First-principles data

wurtzite magnesium selenide in P6$_{3}$mc by PET-OMat-S+D3(BJ) (machine-learned potential) -> average volume per atom 26 A^3/atom
rocksalt scandium antimonide in Fm$\bar{3}$m by PET-OMAD-S (machine-learned potential) -> average volume per atom 24 A^3/atom [lab value: volume = 25.05 Å³/atom (diffraction)]
CuAlSe$_{2}$ (copper aluminium diselenide) in R$\bar{3}$m by r²SCAN -> average volume per atom 22 A^3/atom [lab value: CuAlSe2 (I-42d): volume = 21.54 Å³/atom (diffraction)]
rocksalt titanium monocarbide in Fm$\bar{3}$m, +1.2% (001) biaxial strain by rev-vdW-DF2 -> average volume per atom 10 A^3/atom [lab value: unstrained TiC (Fm-3m): volume = 10.13 Å³/atom (diffraction)]